Calculated properties

GGA-PBEsol run on FeTe in P6₃/mmc finished: volume = 18.8 Å³/atom
rev-vdW-DF2 run on SnGeSeTe in Pmc2₁, (100) plane strained biaxially by -2% finished: volume = 27.0 Å³/atom
SevenNet-l3i5 (machine-learned potential) run on pyrochlore Ir₂Nd₂O₇ finished: volume = 13.1 Å³/atom
GFN1-xTB (tight binding) run on Ag in Im-3m finished: volume = 19.0 Å³/atom; vs experiment: Ag (Fm-3m): volume 16.87 Å³/atom (diffraction)
MACE-MPA-0 (machine-learned potential) run on Ag₃Co in P-6m2, (0001) plane strained biaxially by +2% finished: volume = 16.8 Å³/atom
PET-MAD-S 1.6 (machine-learned potential) run on Sc₂Sn₂SeTe₄ in Cm finished: volume = 30.9 Å³/atom
GGA-PBE run on Sr₂NCl in R-3m, (0001) plane strained biaxially by -4.5% finished: volume = 22.1 Å³/atom; vs experiment: unstrained Sr2NCl (R-3m): volume 22.81 Å³/atom (diffraction)
PET-OMat-S (machine-learned potential) run on PbSrP in P-6m2 finished: volume = 29.8 Å³/atom
LAK run on InGaSb2 in P3m1, -3% biaxial strain in the (10-10) plane finished: volume = 32.8 Å³/atom
PET-OMat-S (machine-learned potential) run on CdPtC₂ in P4/nmm, at p = 10 GPa (remark: doubtful: it relaxed to a cell whose proportions differ from the given one's by over 8%) finished: volume = 12.9 Å³/atom
MACE-MPA-0 (machine-learned potential) run on OsTiAs in P31m finished: volume = 15.3 Å³/atom
PET-OMAD-S (machine-learned potential) run on T′-CuLa₂O₄ in I4/mmm, +1.5% axial strain in the [100] direction finished: volume = 14.3 Å³/atom; vs experiment: unstrained CuLa2O4 (Cmce): volume 13.63 Å³/atom (diffraction)
PET-OMat-S (machine-learned potential) run on ZnMnS₂ in Cm, (001) plane strained biaxially by -0.75% finished: volume = 21.0 Å³/atom
PET-OMat-S (machine-learned potential) run on NiCoMo in P3m1 finished: volume = 12.6 Å³/atom
GFN1-xTB (tight binding) run on hexagonal InN finished: volume = 17.4 Å³/atom; vs experiment: volume 15.39 Å³/atom (diffraction)
PBE+D3(BJ) run on ordered SnS₁.₅Se₀.₅ in Cm, 42% unlike-species pairs, Cm ordering finished: volume = 23.3 Å³/atom
PET-OMat-S (machine-learned potential) run on AlGa₅P₆ in Pm, (001) plane strained biaxially by -3% finished: volume = 19.9 Å³/atom
GGA-PBE run on monoclinic WO₃ in P2₁/c finished: volume = 13.7 Å³/atom; vs experiment: volume 13.24 Å³/atom (diffraction)
GGA-PBE run on ordered In₀.₇₅Al₀.₂₅N in C2/m finished: volume = 11.9 Å³/atom
PBE+U run on Hg₂Eu₂Mg in P4/mbm finished: volume = 31.1 Å³/atom
MACE-MPA-0 (machine-learned potential) run on MnZnTe2 in P-4m2, +0.75% biaxial strain in the (001) plane finished: volume = 31.4 Å³/atom
PET-OMat-S (machine-learned potential) run on CrNbSi in P-62m finished: volume = 14.2 Å³/atom
GGA-PBE run on ordered W₀.₅Mo₀.₅O₃ in P2₁/m, +3% axial strain in the [001] direction finished: volume = 14.7 Å³/atom
PET-OMAD-S (machine-learned potential) run on Ru₃NbZr₂Si₃ in Amm2 finished: volume = 15.2 Å³/atom
optB86b-vdW run on cubic LaAlO3 in Pm-3m, +2% biaxial strain in the (001) plane finished: volume = 11.2 Å³/atom; vs experiment: unstrained LaAlO3 (Pm-3m): volume 11.11 Å³/atom (diffraction)
PET-OMAD-S (machine-learned potential) run on AlInPAs in Pmm2, at p = 1 GPa finished: volume = 23.7 Å³/atom
r²SCAN run on NaLaHf2O6 in I-42m finished: volume = 13.2 Å³/atom
GGA-PBEsol run on Ti₂ZrBa₃O₉ in Pmm2 finished: volume = 13.4 Å³/atom
MACE-MPA-0 (machine-learned potential) run on ReNbGe₂Si₂ in Cm finished: volume = 14.5 Å³/atom
GGA-PBE run on Ni₂RuCoZr₂Si₄ in C222 finished: volume = 14.2 Å³/atom
PBE+D3(BJ) run on Al3PAs2 in P3m1, +0.5% biaxial strain in the (0001) plane finished: volume = 22.1 Å³/atom
PBE+D3(BJ) run on ordered Sn₀.₅Ge₀.₅O₂ in I-4m2, +1.2% axial strain in the [001] direction finished: volume = 12.7 Å³/atom